NaLiSO4 (sodium lithium sulfate) in I-4, #82 by DFT (r2SCAN) → formation energy -2.0 eV/atom
wolframite-type ScTaO4 in P2/c by DFT (PBEsol) → formation energy -3.3 eV/atom
Rh4As in Cmmm, #65 by DFT (r2SCAN) → formation energy -0.1 eV/atom
Be2ThTe4 in Cccm, #66 by DFT (r2SCAN) → formation energy -0.8 eV/atom
BaSrCu4 in P6/mmm, #191 by DFT (r2SCAN) → formation energy 0.0 eV/atom
LaCrO3 (lanthanum orthochromite) in R-3c, #167 by r²SCAN+U → formation energy -3.2 eV/atom; vs expt.: LaCrO3 (Pnma): formation enthalpy = -1536 kJ/mol (298.15 K, from solid-state cell emf measured at 875-1175 K)
CdSbSe2I in C2/m, #12 by r²SCAN+rVV10 → formation energy -0.5 eV/atom
TlBa2TaO6 in C2/m by DFT (r2SCAN) → formation energy -2.7 eV/atom
RbZr3C2O2 in P3m1, #156 by DFT (PBEsol) → formation energy -1.8 eV/atom
PbIn2S4 in Pnma, #62 by r²SCAN+rVV10 → formation energy -0.8 eV/atom
TiBF in P-3m1 by r²SCAN+rVV10 → formation energy -2.1 eV/atom
SrB2O3F2 in P321, #150 by DFT (r2SCAN) → formation energy -3.2 eV/atom
CsTaSe3 in Cmc2_1, #36 by r²SCAN+rVV10 → formation energy -1.2 eV/atom
SrTaO3 in I4/mcm, #140 by DFT (r2SCAN) → formation energy -3.1 eV/atom
ThRhC2 in Amm2, #38 by DFT (r2SCAN) → formation energy -0.4 eV/atom
KZn4AsTe3 in P63mc by DFT (r2SCAN) → formation energy -0.5 eV/atom
Ag4TeSe3S4 in P1, #1 by DFT (r2SCAN) → formation energy 0.0 eV/atom
BaNb2WSe6 in P-62m, #189 by r²SCAN+rVV10 → formation energy -1.2 eV/atom
CsCrSbO6 in Pmma, #51 by DFT (r2SCAN) → formation energy -1.8 eV/atom
MgAl2 in I4_1/amd, #141 by DFT (r2SCAN) → formation energy 0.0 eV/atom
SrNi2Si in Pmmn by DFT (r2SCAN) → formation energy -0.5 eV/atom
K2Al2Sb2O7 in R-3m, #166 by DFT (r2SCAN) → formation energy -2.3 eV/atom
NaCaI3 in R3c, #161 by r²SCAN+rVV10 → formation energy -1.7 eV/atom
Ba2SnGeO6 in Fm-3m, #225 by DFT (r2SCAN) → formation energy -2.4 eV/atom